First-principles data

Within DFT (PBE), SiO$_2$ in P2$_1$3, no. 198 is found to have a calculated smallest direct gap of 5.596 eV. In experiments on SiO2 (P42/mnm), the optical gap is 8.75 eV (single crystal, 290 K, optical absorption threshold). Within DFT (PBEsol), Sr2ZrTiO6 in P4/mmm is found to have a calculated energy band gap of 2.3 eV.